| compound | space group | system | functional | remark | work function [eV] | lab value |
|---|---|---|---|---|---|---|
| Y2Hf2N3 | #12 | (001) facet, 10.9 Å film | r2SCAN | - | 3.71 | - |
| Zr8N2O3 | #12 | (110) facet, 5.5 Å film | PBEsol | - | 3.31 | - |
| Pd4SiP | #141 | (110) facet, 4.0 Å film | PBEsol | - | 4.98 | - |
| V2Mo3Cr4 | #164 | (10-10) facet, 10.9 Å film | r²SCAN+rVV10 | - | 4.15 | - |
| Pd2SeS3 | #4 | (100) facet, 17.3 Å film | PBEsol | - | 4.62 | - |
| AgCu5Zn4 | P4/mmm | (110) surface, 6.2 Å film | r²SCAN+rVV10 | doubtful: the cells may differ in a second way, such as a distortion that only some of them made, so their differences needn't come from the stated change | 4.74 | - |
| NpH2 | #225 | (111) facet, 14.8 Å film | PBEsol | not the ground state | 3.31 | - |
| Ni3Au2In2 | #166 | (0001) facet, 20.0 Å film | WC | - | 4.45 | - |
| 9R Li | #166 | (0001) facet, 22.3 Å film | r²SCAN+D4 | - | 3.26 | Li (Im-3m): work function 2.93 eV |
| Ta2W | #164 | (10-11) facet, 9.2 Å film | TM | - | 3.50 | - |
| Hf2BN | #63 | (001) facet, 9.5 Å film | mBEEF | - | 3.58 | - |
| Heusler MnFe2Al | #225 | (110) facet, 6.0 Å film | PBEsol | not the ground state | 4.87 | - |
| Ta3W2Mo | #65 | (010) facet, 13.6 Å film | r2SCAN | - | 4.75 | - |
| Y2PTe | #166 | (11-20) facet, 8.1 Å film | LDA | - | 3.64 | - |
| Nb4VMn5 | #123 | (110) facet, 6.3 Å film | r2SCAN | doubtful | 4.41 | - |
| SrRuRhP2 | I-4m2 | (100) surface, 5.9 Å film | r²SCAN+SOC | - | 4.09 | - |
| TiRhAs | #189 | (10-10) facet, 11.1 Å film | PBEsol | - | 3.93 | - |
| Y3AlN | #63 | (110) facet, 13.6 Å film | HSEsol | - | 2.84 | - |
| CsRh2As2 | #139 | (101) facet, 7.7 Å film | PBEsol | - | 3.92 | - |
| BaRh2Sb | #166 | (10-10) facet, 7.8 Å film | r2SCAN | - | 3.09 | - |
| BaNiF6 | - | (11-20)-cut slab, about 11 Å thick, with Br for the outermost F | BEEF-vdW | - | 5.20 | - |
| TaIr2Cu | #139 | (100) facet, 5.9 Å film | rev-vdW-DF2 | - | 5.14 | - |
| hcp Ni | - | (10-11) facet, 3.7 Å film | vdW-DF2 | - | 4.68 | Ni (Fm-3m): work function 5.15 eV (clean metal electrode) |
| LaSc2Ga4 | #71 | (001) facet, 8.8 Å film | HSE06 | - | 3.28 | - |
| BaMg2AuSi | #107 | (100) facet, 4.5 Å film | PBEsol | - | 2.74 | - |
| MgZr3Rh4 | #166 | (11-20) facet, 6.8 Å film | HSE06 | - | 4.08 | - |
| TiVRuSn | #216 | (110) facet, 6.7 Å film | HSE12s | - | 4.36 | - |
| Ti5Co3Al2 | P4/mmm | (110) surface, 6.1 Å film | r2SCAN | doubtful | 4.15 | - |
| RhPd5 | #123 | (110) facet, 5.8 Å film | HSE06 | - | 5.12 | - |
| ScAuAgGa | #216 | (110) facet, 9.2 Å film | r²SCAN+SOC | - | 4.01 | - |
| CoSn | - | (10-10)-cut slab, about 10 Å thick, with Si for the outermost Sn | vdW-DF-C09 | - | 4.79 | - |
| tetragonal U3Si | - | (101) facet, 7.3 Å film | LDA | - | 3.66 | - |